Calculated properties

With r2SCAN, from the optical spectrum, we obtain for PdPo [P6_3/mmc] a plasma frequency ωp of the free electrons of 6.33 eV.
Calculations on NaCl-type ZrAs with r2SCAN yield a lowest Γ-point optical vibrational wavenumber of 227 cm^-1 and a maximum phonon frequency ω_max at the Gamma point (no NAC) of 227 cm^-1.
Calculations on BeF2 [P1] with r2SCAN, of the electrons alone, at long wavelengths yield a birefringence δ of 0.011 and an index of refraction (n) of 1.241. Measurements on BeF2 (amorphous) find a refractive index of 1.275 (at 589 nm).
Calculations on Zr3CN2 [P-3m1] with r2SCAN yield a formation energy of -1.7 eV atom⁻¹.
With vdW-DF3-opt2, we obtain for monoclinic NbTe2 [C2/m] a volume per atom of 26 Å^3/atom. When NbTe2 (C2/m) is measured, the volume is 26.20 Å³/atom (diffraction).
With r2SCAN+rVV10, we obtain for RbNaCuI3 [Cmcm] a total (electronic + ionic) dielectric constant of 6.
With rev-vdW-DF2, we obtain for SbSeBr [Pnma] a magnetic moment of 0.0 Bohr magnetons per atom.
With Boltzmann equation in PET-MAD, on a structure that the potential relaxed and DFT didn't, we obtain for NaZnGaN2 [P3m1] (temperature: 300) a mean lattice thermal conductivity κL at room temperature (BTE, machine learning potential) of 9.24 W m-1 K-1, a MLIP-BTE lattice thermal conductivity κL in the best-conducting direction at room temperature of 11.75 W m-1 K-1, a MLIP-BTE phonon thermal conductivity at room temperature, minimised over all directions of 4.22 W m-1 K-1, a κph anisotropy ratio (max/min, 300 K, MLFF + BTE) of 2.79, an orientation-averaged phonon thermal conductivity at room temperature excluding phonon-isotope scattering (BTE with MLIP force constants) of 9.40 W m-1 K-1 and an average phonon broadening relative to mode frequency at room temperature from the BTE with a machine-learning force field of 1.7 %.
Calculations on Nb5N7 [Immm] with r2SCAN yield a D_calc of 6.55 g/cm^3, an E_hull (compound itself excluded from the hull) of 89 meV/atom, a cohesive energy of the solid of 6.57 eV atom⁻¹ and a density of states at the Fermi level of 0.29 per eV per atom.
Calculations on RhAsTe [P2_13] with r2SCAN+rVV10 yield a magnetic moment of 0.0 Bohr magnetons per atom.
With r2SCAN+rVV10, we obtain for TcAlSi [C2/m] a formation energy of -0.6 eV atom⁻¹.
With r2SCAN, we obtain for CaMn5As4 [P-3m1] a DOS effective mass of electrons mde of 2.95 m₀, a smallest principal value of the conduction-band effective mass tensor of 0.80 m₀, a largest principal value of the conduction-band effective mass tensor of 1.02 m₀, an energy of the next band above the CBM at the same k-point, relative to the CBM of 0.22 eV, a hole density-of-states effective mass of 0.76 m₀ and a smallest principal effective mass of holes of 0.22 m₀.
Calculations on YCH [C2/m] with anisotropic Eliashberg theory in r2SCAN yield a superconducting transition temperature from anisotropic Eliashberg theory with the r2SCAN functional of 1.9 K.
With r2SCAN, we obtain for NiP8 [I-4] a magnetic moment of 0.0 Bohr magnetons per atom.
Calculations on KCo2P2 [I4/mmm] with r2SCAN yield a resistivity ρ at 300 K of 18 μΩ·cm.
Calculations on Mg2AuIn [F-43m] with r2SCAN, from the optical spectrum yield a plasma frequency ωp of the free electrons of 6.48 eV.